Computed values

hcp elemental cadmium, at 3 GPa
functional: r2SCAN
remark: doubtful: the k-mesh, or the interpolation on it, may be too coarse
unit cell dimension a: 2.998 angstrom
c-axis length: 5.278 angstrom
crystallographic density Dx: 9.090 g cm⁻³
average nearest-neighbor distance ⟨dNN⟩: 2.998 angstrom
shortest bond length from Cd to its first coordination sphere: 2.998 angstrom
longest Cd bond length in the first coordination shell: 3.156 angstrom
measured: Cd (hexagonal, P63/mmc) at ambient pressure: a = 2.97, c = 5.61 Å, density 8.65 g/cm³ (298 K)

monoclinic AlAu2Ca2Ga3 [Cm], +1.2% uniaxial strain along [100]
functional: r2SCAN
unit cell dimension a: 10.45 angstrom
unit-cell parameter b: 4.453 angstrom
c-axis length: 6.791 angstrom
crystallographic density Dx: 7.463 g cm⁻³
average nearest-neighbor distance ⟨dNN⟩: 2.734 angstrom
shortest bond length from Al to its first coordination sphere: 2.628 angstrom

tetragonal AgGa2LiSe4 [I-4]
functional: HSE06
unit cell dimension a: 5.956 angstrom
c-axis length: 10.95 angstrom
crystallographic density Dx: 4.874 g cm⁻³
average nearest-neighbor distance ⟨dNN⟩: 2.468 angstrom

orthorhombic GaN3ScY [Imm2], at 5 GPa
functional: r2SCAN
unit cell dimension a: 3.185 angstrom
unit-cell parameter b: 4.649 angstrom
c-axis length: 9.481 angstrom
crystallographic density Dx: 5.810 g cm⁻³
average nearest-neighbor distance ⟨dNN⟩: 2.186 angstrom
shortest bond length from Ga to its first coordination sphere: 2.115 angstrom

cubic Co3Cr [Pm-3m]
functional: PBEsol
unit cell dimension a: 3.430 angstrom
crystallographic density Dx: 9.411 g cm⁻³
average nearest-neighbor distance ⟨dNN⟩: 2.426 angstrom

hexagonal CaF2 (calcium difluoride) [P63/mmc], at 12 GPa
functional: HSE06
unit cell dimension a: 3.812 angstrom
c-axis length: 5.171 angstrom
crystallographic density Dx: 3.984 g cm⁻³
average nearest-neighbor distance ⟨dNN⟩: 2.318 angstrom
shortest bond length from F to its first coordination sphere: 2.201 angstrom
longest F bond length in the first coordination shell: 2.586 angstrom
measured: CaF2 (fluorite, Fm-3m) at ambient pressure: density 3.2 g/cm³

rhombohedral perovskite potassium metaniobate
functional: PBEsol
unit cell dimension a: 5.657 angstrom
c-axis length: 6.945 angstrom
crystallographic density Dx: 4.659 g cm⁻³
average nearest-neighbor distance ⟨dNN⟩: 2.072 angstrom
shortest bond length from O to its first coordination sphere: 1.902 angstrom
longest O bond length in the first coordination shell: 2.111 angstrom
measured: KNbO3 (orthorhombic, Amm2): density 4.617 g/cm³

triclinic BiCuO8W2 [P1], at 5 GPa
functional: PBEsol
unit cell dimension a: 4.937 angstrom
unit-cell parameter b: 6.069 angstrom
c-axis length: 5.904 angstrom
crystallographic density Dx: 8.534 g cm⁻³
average nearest-neighbor distance ⟨dNN⟩: 1.877 angstrom
shortest bond length from Bi to its first coordination sphere: 2.294 angstrom
measured: BiCuO8W2 (P1): a = 6.074, b = 6.083, c = 5.006 Å (crystal structure determination, on the paper's own axes)